{"compound": "PtSb2", "space_group": "Fm-3m, cubic", "method": "WC", "density of states within about 0.2 eV of the Fermi level [states/eV per atom]": 0.335}
{"compound": "Ga2AlN2P", "space_group": "Imm2, orthorhombic", "method": "PBEsol", "remark": "without LO-TO splitting", "top optical phonon [cm-1]": 651}
{"compound": "TiPtNi2", "space_group": "Cmcm, orthorhombic", "method": "r²SCAN", "lattice constant a [Å]": 5.278, "lattice constant b [Å]": 9.039, "lattice constant c [Å]": 4.248, "density [g/cm³]": 11.81, "mean distance to the nearest neighbour [Å]": 2.541}
{"compound": "Cs2HgSe2", "space_group": "I4/mmm, tetragonal", "observed": "Cs2HgSe2 (Pbam): optical gap = 3.0 eV (at an unstated temperature, by diffuse reflectance, on a powder)", "method": "evGW@r2SCAN", "theoretical band gap [eV]": 4.14}
{"compound": "CaPdAg4", "space_group": "F-43m, cubic", "method": "BLYP", "theoretical band gap [eV]": 0.00}
{"compound": "Sc3InAl2N6", "space_group": "P-3m1, trigonal", "method": "r²SCAN", "volume [Å³/atom]": 10.6}
{"compound": "Ta2WB6", "space_group": "R-3m", "method": "PBEsol", "transverse speed of sound in a polycrystal [km/s]": 3.827, "elastic Debye temperature [K]": 610.5}
{"compound": "A15 Nb3Si", "method": "SevenNet-0 (machine-learned potential)", "remark": "without LO-TO splitting", "top optical phonon [cm-1]": 238}
{"compound": "SrGaAlTeSe3", "space_group": "Aem2", "system": "on the lattice of SrInAlTeSe3", "method": "PBEsol", "theoretical smallest direct gap [eV]": 1.321}
{"compound": "AlPbO3", "space_group": "P-31m, trigonal", "method": "MS-PBEl", "remark": "doubtful: the gap is so narrow that the bands may be inverted", "mean electron mass [m_e]": 0.08}
{"compound": "Ti2AuAg3", "space_group": "P4mm, tetragonal", "method": "r²SCAN", "theoretical band gap [eV]": 0.00}
{"compound": "D022 VAl3", "space_group": "I4/mmm, tetragonal", "system": "+0.5% biaxial strain in the (110) plane", "method": "HSE06", "lowest optical phonon at the zone centre (negative if imaginary) [cm⁻¹]": 223.7}
{"compound": "Mg2SnZn2Te5", "space_group": "Imm2, orthorhombic", "method": "PBEsol", "theoretical band gap [eV]": 0.93}
{"compound": "ordered Mg0.5Zn0.5S0.5Se0.5", "space_group": "Pmm2, orthorhombic", "system": "+1% biaxial strain in the (001) plane", "method": "LAK", "volume [Å³/atom]": 23.5}
{"compound": "TaVGe", "space_group": "I4/mmm, tetragonal", "method": "HSE12s", "theoretical band gap [eV]": 0.00}
{"compound": "In3Ga3Sb2P4", "space_group": "Cm, monoclinic", "method": "PBEsol", "energy of formation [eV/atom]": -0.17}